Simulation summary

According to HSE06@PBE, monoclinic Ge2OF2 [C2/m] (biaxially strained by -1% in the (001) plane) has a theoretical band gap of 4.00 eV. According to GGA-PBEsol, cubic SnAg2In [Fm-3m] (at a pressure of 12 GPa) has a theoretical band gap of 0.00 eV. According to r²SCAN, trigonal Cu2InAlO4 [P-3m1] has a theoretical band gap of 0.94 eV. According to PBE0@PBE, PbSnO2 [Pma2] (+2% biaxial strain in the (001) plane) (remark: doubtful: the k-points may have missed a band edge, or a crossing of bands) has a theoretical band gap of 3.12 eV. According to HSE06@PBE, rhombohedral Al2PAs [R3m] (biaxially strained by +3% in the (0001) plane) has a theoretical band gap of 1.99 eV. At the GGA-PBEsol level, Hf2TiNb4N7 [Imm2] shows a theoretical band gap of 0.00 eV. According to HSE06@PBE, trigonal BeZnS2 [P3m1] (biaxially strained by +1.5% in the (0001) plane) has a theoretical band gap of 4.26 eV. According to r2SCAN+rVV10, rhombohedral NaCuI2 [R-3m] has a theoretical band gap of 1.88 eV. According to GLLB-SC, cubic Cd4Te3Se [P-43m] (biaxially strained by -0.5% in the (111) plane) has a theoretical band gap of 1.13 eV. At the GGA-PBE level, orthorhombic Al2AsSb [Pmn2_1] shows a theoretical band gap of 0.86 eV. At the GGA-PBEsol level, CaPbHf2O6 [P4mm] shows a theoretical band gap of 2.96 eV. According to PBEsol+D3(BJ), hexagonal SrGaSn [P6_3/mmc] has a theoretical band gap of 0.00 eV. At the LDA level, tetragonal YbSnWO6 [P4mm] (at a pressure of 9 GPa) shows a theoretical band gap of 0.00 eV. At the LDA level, trigonal GeSn3O8 [P312] shows a theoretical band gap of 2.07 eV. According to GGA-PBEsol, rhombohedral K4CdP2 [R-3m] (+1% [0001] uniaxial strain) has a theoretical band gap of 1.00 eV. According to HSE06@PBE, InGa3S4 [P3m1] (+2% biaxial strain in the (0001) plane, other dimensions held) has a theoretical band gap of 1.82 eV. According to GGA-PBEsol, cubic KSrZrBiO6 [F-43m] has a theoretical band gap of 1.19 eV. At the revPBE level, cubic Mg3ZnO4 [Pm-3m] shows a theoretical band gap of 2.38 eV. According to GGA-PBEsol, rhombohedral MgZn4S5 [R3m] (biaxially strained by +1.5% in the (0001) plane) has a theoretical band gap of 2.09 eV. According to HSE06@PBE, CuAu-ordered AlGaAs2 [P-4m2] has a theoretical band gap of 1.55 eV. According to GGA-PBEsol, trigonal Hf2Zr3TiN6 [P3m1] (biaxially strained by -3.6% in the (0001) plane) has a theoretical band gap of 0.00 eV. At the HSE03 level, monoclinic MgCd2Se3 [P2_1] shows a theoretical band gap of 2.00 eV. According to HSEsol, SnSSe [P3m1] (P3m1 order with 40% unlike pairs) has a theoretical band gap of 1.46 eV. Measurements on SnSSe (alloy, P-3m1) find a band gap of 1.59 eV (nanostructure, diffuse reflectance). According to revTPSS, orthorhombic Co2PtPd [Pmmm] has a theoretical band gap of 0.00 eV.